Calculated properties

Within SevenNet-l3i5 (machine-learned potential), MgCuP in Pnma (+5.4% [001]/[010] shear strain) is found to have an energy relative to the unstrained structure of 4.545 meV/atom and a shear component of the stress tensor of 1.832 GPa.
NbMoN2 in P-3m1 (uniaxial [0001] strain of -4.5%) was studied in r²SCAN, where its a-axis length equals 2.928 Å, its unit cell dimension c equals 5.494 Å, its crystal density equals 8.828 g/cm^3, its average nearest-neighbour interatomic distance equals 2.172 Å, its shortest bond length from Nb to its first coordination sphere equals 2.190 Å and its largest Nb–ligand distance in the first coordination shell equals 2.190 Å.
YScAlN3 in Imm2 (constrained to the YScGaN3 lattice) was studied in GGA-PBEsol, where its computed min. direct gap equals 1.108 eV.
Within GGA-PBEsol, Pb3CdSeTe3 in Pmmm is found to have a lowest optical phonon frequency at Γ (imaginary shown as negative) of -33.44 cm⁻¹.
Within MACE-MPA-0 (machine-learned potential), cubic STO (uniaxial [111] strain of +2.25%) is found to have a V/N of 12.4 Å³ per atom. As measured, unstrained SrTiO3 (Pm-3m) has a volume of 11.91 Å³/atom (diffraction).
Within GGA-PBE, PbSrZr2O6 in Cm is found to have a shortest interatomic distance involving Pb of 2.398 Å.
PdPtGeSi in Pm (ε_biax = -1% in the (001) plane) was studied in PET-OMAD-S (machine-learned potential), where its energy relative to the unstrained structure equals 2.065 meV/atom and its mean in-plane normal stress in the tension-positive convention equals -2.152 GPa.
Within PET-OMat-S (machine-learned potential), PdPtTe2Se2 in P2/m is found to have an arithmetic mean of the Voigt and Reuss shear moduli of 21.60 GPa and a Young's modulus (Voigt–Reuss–Hill average) of 56.27 GPa.